Computed values

AlN (wurtzite), Er content 33.3% of cation sites, stress-free, one quasi-random Al32Er16N48 cell | r²SCAN+rVV10 | effective coordination of Al atoms: 3.9 | average bond length of Al: 1.920 angstrom | effective coordination of Er atoms: 4.0 | average bond length of Er: 2.207 angstrom | effective coordination of N atoms: 3.5 | average bond length of N: 1.965 angstrom
beta-PdZn (P4/mmm, tetragonal) | RPBE (remark: not checked against measurements) | dimensionless electron–phonon coupling λel-ph: 0.174 | transport electron-phonon coupling constant λtr along a: 0.175 | λtr along the c axis: 0.195 | ω_log: 12.5 meV
amorphous 1:1:2 indium-gallium-zinc oxide, Ga atom (bonded to 4 O; 1.94 Å from the defect) at an O vacancy (charge +2; the missing O was bonded to 2 Ga and 1 Zn; nearest metals Ga at 1.7 Å, Zn at 1.9 Å, Ga at 1.9 Å, Zn at 3.3 Å and In at 3.3 Å) | DFT (r2SCAN) (remark: not checked against measurements; a learned potential made the glass; the structure isn't a minimum in HSE06; includes a lasting rearrangement of the glass; without the cell's charged background, about 0.2 eV higher per unit of positive charge; with the core hole its sign may differ) | initial-state contribution to the Ga 1s binding energy shift from the average over Ga atoms in the defect-free film: 0.07 eV | ΔEB(Ga 1s, initial state) with respect to the same site in the defect-free cell: 0.35 eV
B19 WIr (Pmma), axes b < a < c | RPBE | cell length a: 4.500 angstrom | b: 2.795 angstrom | lattice parameter c: 4.875 angstrom [experimental value: a = 4.452, b = 2.76, c = 4.811 Å (on the paper's own axes)]
single Al adatom on θ-TaN(0001), with a full layer of NH in the places of the next N, unreacted with the surface | r²SCAN+rVV10 (remark: this method missed its lab check; the program warned about an electronic state; the slab's magnetism may be an artefact; an idealized termination) | binding energy relative to the free atom (positive = bound): 4.00 eV
reaction of [Pt(H2O)4]²⁺ with C5H7O2⁻ in water to give [Pt(C5H7O2)(H2O)2]⁺ and 2 H2O, ligand, in any protonation state: acetylacetonate | DLPNO-CCSD(T)/CBS//B3LYP-D4 plus ωB97M-V/SMD solvation with no outer waters (remark: the same calculation in ωB97M-V/SMD missed its lab check; the method's mean absolute error on like measurements is 9.5 log units) | base-10 logarithm of the binding constant K at 25 °C: 30.1
GaN (wurtzite), Sc content 37.5% of cation sites, stress-free, one quasi-random Ga30Sc18N48 cell, lowest unconstrained path found for polarization reversal in 48 formula units | DFT (r2SCAN) (remark: not checked against measurements) | energy barrier for polarization reversal: 73.8 meV per formula unit
hydroxyl-covered (0001) face of alpha-Al2O3 bearing 15.3 bridged OH groups per square nanometre, Cl atom (bonded to B; accepting 2 H bonds from O; one of 3 alike) of intact adsorbed BCl3, coverage 0.73 per nm² | PBEsol ΔSCF on r²SCAN+rVV10 geometries (remark: its lab check passed, but had no case like this; a bond of the surface opens) | Cl 2p3/2 XPS peak position on a binding-energy scale zeroed at the adsorbate-free surface's vacuum level and calibrated with one measured line: 203.59 eV
gas-phase reaction SnMe3(OiPr) → SnHMe3 + Me2CO | PBE0-D3(BJ) (remark: not checked against measurements) | HTS − H_reactants at 298 K, single step: 186.1 kJ mol⁻¹ | entropy change from reactants to transition state at 298 K and 1 bar, one step: -14 J/(mol K)
(2×1) Si(100) with one fluorine atom chemisorbed on each atom of the surface dimers, etch step (*Si)2(*SiF)SiF + H2O(g) → (*Si)2(*SiF)Si(OH) + HF(g) (H2O replacing F), 1.18 nm² cell | rev-vdW-DF2//r²SCAN+rVV10 (remark: r2SCAN+rVV10 missed its lab check on barriers) | barrier height ΔE‡ above the adsorbed pre-reaction complex: 1.03 eV | energy of the transition state with respect to the infinitely separated reactants: 0.49 eV | E(TS) − E(adsorbed products): 0.72 eV
rhombohedral ZnInGaO4 (R3m, rhombohedral), Ge substitutional on In (Ge_In), ordered model, charge +1, no free-carrier scattering, 1e20 defects/cm³, averaged over directions | PBEsol (partly with r²SCAN force constants) + T-matrix and Boltzmann transport (remark: the same calculation in r2SCAN missed its lab check on dopants that give free carriers; the real, disordered material conducts heat much less well) | κ_lat at room temperature with the defects modeled as pure mass disorder: 22.7 W m⁻¹ K⁻¹
InGaZnO4 (R3m) containing 3.1×10²¹ cm⁻³ of Lu_Zn defects (25% of Zn sites), crystal with Ga and Zn in separate layers, periodic array of neutral dopants, at the undoped r2SCAN lattice, no spin-orbit coupling | LAK on r²SCAN geometries (remark: not checked against measurements) | shift of the conduction band minimum on doping, referenced to the host atomic cores: -0.001 eV | remaining spectral weight at the bottom of the conduction band: 98 % | Lu character of the CBM: 3.2 %
Si-substituted wurtzite AlN (cation-site fraction 6.25%) with compensating cation vacancies (cation-site fraction 2.08%), (0001) film at 0% biaxial strain, one quasi-random Al44Si3N48 cell | DFT (r2SCAN) (remark: the same calculation in r2SCAN+rVV10 missed its lab check) | ε∞ perpendicular to c: 4.19 | ε∞ (E ∥ c): 4.37
In-Ga-O in the amorphous phase (In:Ga at. ratio 1:5), H atom (neighbours Ga at 2.18 Å (which has 4 O); nearest O at 2.46 and 2.51 Å) with the most spin in its sphere at interstitial H (charge 0; as H on metal; nearest metals Ga at 2.2 Å, Ga at 2.9 Å, In at 3.1 Å, Ga at 3.3 Å and Ga at 3.3 Å) | LAK on r²SCAN geometries (remark: a learned potential made the glass; the structure isn't a minimum in HSE06; this form is never the stable one in HSE06) | l = 0 component of the spin population in the atom's PAW augmentation sphere: 0.350 electrons
added molybdenum atom in borosilicate glass with B:Si = 4:15, charge +2, mean over cells' lowest sites | DFT (r2SCAN) (remark: the glass is a bond-switching model) | q_Bader(Mo): 1.50 e | spin moment of the whole cell (N↑ − N↓): 4 Bohr magnetons
reaction Ni(dmap)2* → Ni(CH3N(CH3)CHCH(CH3)O)(dmap)* + H* on Ni/Si-terminated NiSi(111), dmap: 1-dimethylamino-2-propoxide | harmonic transition-state theory on RPBE//rev-vdW-DF2 (remark: the surface itself rearranges; DFT didn't follow the whole path) | log10 kf(200 °C) in s⁻¹: -7.7 | log10 kf(300 °C) in s⁻¹: -4.1 | log10 kf(400 °C) in s⁻¹: -1.6 | lg(k_rev/s⁻¹) at 300 °C, site-normalised, unit coverages: -21.2 | log10 of the reaction probability per incident gas molecule at 300 °C: -19.6
the gas-phase reaction Al(EtCp) → Al(CH3) + cyclo[C(CH2)CHCHCHCH] | rev-vdW-DF2//PBE0-D3(BJ) (remark: the same calculation in ωB97M-V missed its lab check on main-group barriers; the saddle lies below the separated products) | transition-state enthalpy relative to reactants at 298 K, one step: 224.0 kJ mol⁻¹
amorphous 4:2:3 indium-gallium-zinc oxide, O atom (bonded to 3 In; 3.93 Å from the defect) at interstitial H (charge -1; as a hydroxyl; nearest metals In at 2.3 Å, Zn at 2.5 Å, In at 2.6 Å, Zn at 2.8 Å and In at 2.9 Å) | DFT (r2SCAN) (remark: not checked against measurements; a learned potential made the glass; metals trap two of the electrons, and in HSE06 such forms are almost never as stable as charge +1; includes a lasting rearrangement of the glass; without the cell's charged background, about 0.2 eV higher per unit of positive charge; with the core hole its sign may differ) | initial-state contribution to the O 1s binding energy shift from the average over O atoms in the defect-free film: 0.18 eV | ΔEB(O 1s, initial state) with respect to the same site in the defect-free cell: 0.20 eV
isolated Au⁰–Hg⁰ atom pair, lowest electronic state found, head-on collision, by centre-of-mass energy | scalar-relativistic PBE0 (remark: not checked against measurements) | r_min(E = 1 eV): 2.186 angstrom | r_min(E = 3 eV): 2.044 angstrom | r_min(E = 10 eV): 1.829 angstrom | r_min(E = 30 eV): 1.594 angstrom | r_min(E = 100 eV): 1.311 angstrom | r_min(E = 300 eV): 1.053 angstrom
gas-phase DEA reaction e⁻ + InI → In⁻ + I | ωB97M-V//ωB97X-D3(BJ) (remark: not checked against measurements; an atom's spin-orbit lowering may be too small) | thermochemical threshold at 0 K: 2.87 eV
gas-phase reaction V(NiPr2)4 → V(NHiPr)(NiPr2)3 + propene | transition-state theory on r²SCAN-D4//PBE0-D3(BJ) (remark: not checked against measurements) | log10 of the high-pressure-limit rate constant in s⁻¹ at 200 °C: -18.1 | log10 of the high-pressure-limit rate constant in s⁻¹ at 300 °C: -12.6 | log10 of the high-pressure-limit rate constant in s⁻¹ at 400 °C: -8.8
amorphous 1:1:4 indium-gallium-zinc oxide, Zn atom (bonded to 4 O; 3.80 Å from the defect) at an O vacancy holding one H (charge -1; as H on metal; the missing O was bonded to 1 Ga and 3 Zn; nearest metals Ga at 1.7 Å, Zn at 2.0 Å, Zn at 2.5 Å, Zn at 2.6 Å and Zn at 3.3 Å) | DFT (r2SCAN) (remark: not checked against measurements; a learned potential made the glass; it may ionize in a larger cell; metals trap two of the electrons, and in HSE06 such forms are almost never as stable as charge +1; includes a lasting rearrangement of the glass; without the cell's charged background, about 0.2 eV higher per unit of positive charge; with the core hole its sign may differ) | initial-state contribution to the Zn 1s binding energy shift from the average over Zn atoms in the defect-free film: -0.04 eV | ΔEB(Zn 1s, initial state) with respect to the same site in the defect-free cell: -0.08 eV
self-trapped holes (a peroxide at charge +2) in amorphous In-Ga-Zn oxide (In:Ga:Zn = 3:1:2) | hybrid DFT (HSE06) (remark: a learned potential made the glass; not checked against measurements, and a related check on crystals missed) | standard deviation of the transition level ε(+2/0) over sites at the valence band maximum: 0.15 eV | inter-site SD of the +2/0 charge transition level (CTL) with respect to E_VBM, for sites at the top of the VB: 0.11 eV
Ni(111) with adsorbed CH3N(CH3)CH2C(CH3)O | RPBE//rev-vdW-DF2 (remark: the same calculation in rev-vdW-DF2 missed its lab check) | adsorption energy ΔE_ads (exothermic negative): 0.38 eV | ΔE_form (ref. CH4(g), H2O(g), NH3(g), H2(g)): 6.75 eV
otherwise clean Si0.75Ge0.25(001)-2×1, strained to the lattice of Si (−1.0%), reaction Cl* + H* → HCl(g) (recombinative desorption) at the two atoms of one dimer (Ge-Cl and Ge-H), 2.36 nm² cell | r²SCAN+rVV10 (remark: one random arrangement of the alloy) | R(Cl-H) in the transition-state geometry, new bond: 1.45 angstrom | R(Ge-H) in the transition-state geometry, bond broken: 2.02 angstrom | R(Ge-Cl) in the transition-state geometry, bond broken: 2.57 angstrom | lower bound on the imaginary frequency of the transition state: 213 cm-1
a single Cu adatom on Mo(100) | DFT (PBEsol) (remark: the same calculation in r2SCAN+rVV10 missed its lab check on metal adatoms) | Eb of the adatom relative to the free atom (negative = bound): -4.173 eV
a-TiO2 with an OH site density of 4.1 sites/nm², reaction O-H* + MoO2Cl2 → O-MoO2Cl* + HCl at a full inhibitor layer of ethanol (bound by EtOH + OH* → C2H5O* + H2O; 4.1 per nm²), less one molecule per cell,, 1.46 nm² cell | optB88-vdW//r²SCAN+rVV10 (remark: not checked against measurements; one patch of a glass that a learned potential made) | E(separated products) − E(separated reactants): 0.23 eV
the gas-phase dissociative ionization e⁻ + In(O)H → InO⁺ (as loosely held pieces) + H + 2 e⁻ | B2GP-PLYP-D3(BJ)//ωB97X-D3(BJ) (remark: not checked against measurements) | thermochemical threshold at 0 K: 11.33 eV
Al(C2H5)2(CH3) on Al-terminated Al3Ti(110) | detailed balance with unit sticking on optB88-vdW//rev-vdW-DF2 (remark: the same calculation in rev-vdW-DF2 missed its lab check on binding energies; some starts fell apart, so it may be short-lived) | desorption rate constant at 200 °C, log10(k/s⁻¹): 8.4 | desorption rate constant at 300 °C, log10(k/s⁻¹): 10.2 | desorption rate constant at 400 °C, log10(k/s⁻¹): 11.5
reaction cyclo[CH(SiI2)CHCHCHCH]* → (Cp)* + SiI2* on Si-terminated TaSi2(10-12) | RPBE//rev-vdW-DF2 | activation energy from the adsorbed reactant: 0.94 eV
clean W(110), MoOCl4 adsorbed on a full inhibitor layer of butanethiol (bound by BuSH → C4H9* + S* + ½ H2; 2.7 per nm²), 1.48 nm² cell | transition-state theory on optB88-vdW//r²SCAN+rVV10 (remark: not checked against measurements; the inhibitors move aside, over an unknown barrier; with estimated vibrations) | kB T² d ln k_des/dT for molecular desorption at 400 °C: 2.16 eV | log10 of the first-order rate constant for molecular desorption in s⁻¹ at 250 °C: -2.9 | log10 of the first-order rate constant for molecular desorption in s⁻¹ at 400 °C: 1.8 | log10 of the first-order rate constant for molecular desorption in s⁻¹ at 550 °C: 4.7
isolated K⁰–Tc⁰ atom pair, lowest electronic state found, spin-unrestricted | scalar-relativistic r²SCAN | 2M_S at R = 1.2 Å: 2 | 2M_S at R = 1.3 Å: 2 | 2M_S at R = 1.4 Å: 2 | 2M_S at R = 1.8 Å: 2 | 2M_S at R = 2 Å: 4 | 2M_S at R = 2.2 Å: 4